Simulation summary

trigonal lithium hexafluorohafnate (P-31m, No. 162) by DFT (PBEsol) => V/N 11.0 Å^3/atom [experiment: volume 11.06 Å³/atom (293 K, diffraction)]